Computed values

At the DFT (PBE) level, tetragonal ZnPt5P (space group P4/mmm) (remark: doubtful) shows a density of states within about 0.4 eV of the Fermi energy of 0.407 states/eV per atom. According to DFT (PBEsol), a sheet of SbVTe2Se2 has a density of states within about 0.4 eV of the Fermi energy of 0.517 states/eV per atom, a spin polarisation of the electronic states near the Fermi level of 38.49 %, a maximum site-projected spin moment of 1.215 μB and a mixing energy relative to isostructural SbVSe4 and SbVTe4 sheets of 3.516 meV/atom. According to DFT (PBE), orthorhombic MnPBr (space group Pca2_1) (remark: not the ground state) has a density of states within about 0.4 eV of the Fermi energy of 0.661 states/eV per atom, a spin polarisation of the electronic states near the Fermi level of -71.65 % and a maximum site-projected spin moment of 1.141 μB. At the DFT-LDA level, Mn2Fe3Pt3Ni4 (space group Pm) shows a density of states within about 0.4 eV of the Fermi energy of 1.400 states/eV per atom, a spin polarisation of the electronic states near the Fermi level of 5.08 % and a maximum site-projected spin moment of 2.893 μB. According to r2SCAN meta-GGA, tetragonal W3TaSi8 (space group P4/mmm) has a density of states within about 0.4 eV of the Fermi energy of 0.208 states/eV per atom. According to r2SCAN meta-GGA, a neutral silicon vacancy (V_Si) (site 1 of 4) in monoclinic PdPt2IrSi4 (space group Pm) (32-atom supercell) has a density of states within about 0.4 eV of the Fermi energy of 0.244 states/eV per atom. According to DFT-LDA, B1 YSe has a density of states within about 0.4 eV of the Fermi energy of 0.460 states/eV per atom. According to DFT (PBE), orthorhombic NiFe3Si2 (space group Amm2) has a density of states within about 0.4 eV of the Fermi energy of 0.792 states/eV per atom, a spin polarisation of the electronic states near the Fermi level of -27.64 % and a maximum site-projected spin moment of 1.827 μB. According to DFT-LDA, the neutral hydrogen interstitial (H_i) in orthorhombic W4GeSi7 (space group Amm2) (36-atom supercell) has a density of states within about 0.4 eV of the Fermi energy of 0.158 states/eV per atom. At the optB88-vdW level, a neutral silver vacancy (V_Ag) (10-fold site) in beta-Ag2Te (24-atom supercell) shows a density of states within about 0.4 eV of the Fermi energy of 0.301 states/eV per atom. At the r2SCAN+D3(BJ)-ATM level, substitutional bismuth on the tellurium site (Bi_Te) in trigonal PtSTe (space group P-3m1) (substitution level 1/8) shows a density of states within about 0.4 eV of the Fermi energy of 0.404 states/eV per atom. At the r2SCAN meta-GGA level, substitutional cadmium on the aluminum site (Cd_Al) in hexagonal AlWNbC (space group P6_3mc) (substitution level 1/8) shows a density of states within about 0.4 eV of the Fermi energy of 0.406 states/eV per atom. At the rev-vdW-DF2 level, Cl substituting for S in MoTaS2Se2 (space group P-6m2) (1 in 8) shows a density of states within about 0.4 eV of the Fermi energy of 0.298 states/eV per atom. According to WC, orthorhombic ZrHf3 (space group Pmm2) has a density of states within about 0.4 eV of the Fermi energy of 0.933 states/eV per atom. According to BLYP, the neutral carbon interstitial (C_i) in hexagonal Ta5Si3 (space group P6_3/mcm) (32-atom supercell) has a density of states within about 0.4 eV of the Fermi energy of 0.470 states/eV per atom. At the r2SCAN meta-GGA level, a neutral silicon-on-cobalt antisite defect (Si_Co) in cubic NiCo3Si8 (space group Pm-3m) (24-atom supercell) shows a density of states within about 0.4 eV of the Fermi energy of 0.220 states/eV per atom. According to revTPSS, trigonal Si3GeSn2 (space group P3m1) has a density of states within about 0.4 eV of the Fermi energy of 0.096 states/eV per atom. At the r2SCAN meta-GGA level, trigonal AlInPSb (space group P3m1) shows a density of states within about 0.4 eV of the Fermi energy of 0.074 states/eV per atom. At the r2SCAN meta-GGA level, monoclinic MoTaSe4 (space group Cm) shows a density of states within about 0.4 eV of the Fermi energy of 0.502 states/eV per atom. At the DFT (PBEsol) level, TiTaCo2Si2 (space group Pmn21) shows a density of states within about 0.4 eV of the Fermi energy of 0.633 states/eV per atom. According to r2SCAN meta-GGA, a neutral Si vacancy in NbSi2 (space group P3212) (27-atom cell) (remark: doubtful: the average over energy may be far from the value at the Fermi level itself, and can even change the other way) has a density of states within about 0.4 eV of the Fermi energy of 0.323 states/eV per atom. At the DFT (PBEsol) level, substitutional nickel on the aluminum site (Ni_Al) in tetragonal SiAl2 (space group I4/mmm) (substitution level 1/18) shows a density of states within about 0.4 eV of the Fermi energy of 0.398 states/eV per atom. At the DFT (PBEsol) level, δ3-MoN shows a density of states within about 0.4 eV of the Fermi energy of 0.402 states/eV per atom. According to DFT-LDA, Ti2Sn2S5Se3 (space group Pm) has a density of states within about 0.4 eV of the Fermi energy of 0.292 states/eV per atom. According to DFT-LDA, substitutional tungsten on the titanium site (W_Ti) in trigonal CrTi2N3 (space group P-3m1) (doped with 25% tungsten) has a density of states within about 0.4 eV of the Fermi energy of 0.711 states/eV per atom, a spin polarisation of the electronic states near the Fermi level of 4.92 %, a net spin magnetic moment per cell of 1.961 μB and a maximum site-projected spin moment of 1.749 μB. According to DFT (PBEsol), Mo substituting for Ta in Ta (space group Im-3m) (12.5% Mo) has a density of states within about 0.4 eV of the Fermi energy of 1.178 states/eV per atom. According to r2SCAN meta-GGA, a neutral nickel vacancy (V_Ni) in marcasite-type NiSb2 (24-atom supercell) has a density of states within about 0.4 eV of the Fermi energy of 0.425 states/eV per atom. According to r2SCAN meta-GGA, substitutional nickel on the ruthenium site (Ni_Ru) in cubic Ru4LaP12 (space group Im-3) (substitution level 1/8) has a density of states within about 0.4 eV of the Fermi energy of 0.134 states/eV per atom. According to optB88-vdW, a neutral silicon vacancy (V_Si) (4-fold site) in orthorhombic Zn2CaSi2 (space group Imm2) (25-atom supercell) has a density of states within about 0.4 eV of the Fermi energy of 0.288 states/eV per atom. At the DFT (PBE) level, Cu substituting for Ni in NiO (space group Fm-3m) (6.25% Cu) (remark: not the ground state; doubtful) shows a density of states within about 0.4 eV of the Fermi energy of 0.580 states/eV per atom, a net spin magnetic moment per cell of 25.76 μB and a maximum site-projected spin moment of 1.459 μB. At the r2SCAN meta-GGA level, tetragonal Cr2ThSi2 (space group I4/mmm) shows a density of states within about 0.4 eV of the Fermi energy of 0.431 states/eV per atom and a maximum site-projected spin moment of 2.733 μB. As measured, it has an ordered moment of 1.2 μB (for Cr, give or take 0.15, at 1.5 K, by neutron diffraction, on a powder). According to r2SCAN+rVV10, Sb substituting for Sn (next to 1 S and 5 Se) in TiSn2SSe5 (space group Cm) (1 in 6) has a density of states within about 0.4 eV of the Fermi energy of 0.213 states/eV per atom.